MgScIrPt (F4̄3m)
functional: DFT (PBEsol)
remark: without LO-TO splitting
highest optical phonon frequency at Γ: 312 1/cm

Sc2RuIr (P4/mmm)
functional: SevenNet-0 (machine-learned potential)
remark: without LO-TO splitting
highest optical phonon frequency at Γ: 283 1/cm

InGaAlN₃ (P3m1), -2% biaxial strain in the (11-20) plane
functional: DFT (PBEsol)
remark: without LO-TO splitting
highest optical phonon frequency at Γ: 772 1/cm

inverse Heusler Mn₂CoSi
functional: PET-OMat-S (machine-learned potential)
remark: without LO-TO splitting
highest optical phonon frequency at Γ: 327 1/cm

GeHfO₄ (Cmmm)
functional: PET-OMAD-S+D3(BJ) (machine-learned potential)
remark: without LO-TO splitting
highest optical phonon frequency at Γ: 806 1/cm

Tl₂O₂ClI (Pmm2), +2.4% biaxial strain in the (001) plane
functional: r2SCAN+D3(BJ)
remark: without LO-TO splitting
highest optical phonon frequency at Γ: 505 1/cm

InSe (C2/m), -1.5% uniaxial strain along [001]
functional: rVV10
remark: doubtful: it relaxed to a cell whose proportions differ from the given one's by over 8%; without LO-TO splitting
highest optical phonon frequency at Γ: 200 1/cm
measured: unstrained InSe (gamma (layered), R3m): highest zone-centre phonon 227 cm⁻¹ (Raman)

CsMg₂Cd₂Bi₃ (P4mm)
functional: DFT (PBEsol)
remark: without LO-TO splitting
highest optical phonon frequency at Γ: 229 1/cm

CaLa₂Cd₃ (P4/mmm)
functional: HISS
remark: without LO-TO splitting
highest optical phonon frequency at Γ: 154 1/cm

Pd₂Ag₂Al (I4/mmm), +4.5% shear strain between [100] and [001]
functional: DFT (r2SCAN)
remark: without LO-TO splitting
highest optical phonon frequency at Γ: 337 1/cm

CdN₆ (C2)
functional: DFT (PBEsol)
remark: without LO-TO splitting
highest optical phonon frequency at Γ: 2173 1/cm

anatase TiO₂ (I4₁/amd), +1% biaxial strain in the (100) plane
functional: DFT (PBEsol)
remark: without LO-TO splitting
highest optical phonon frequency at Γ: 628 1/cm
measured: unstrained TiO2 (anatase, I41/amd): highest zone-centre phonon 639 cm⁻¹ (powder, Raman)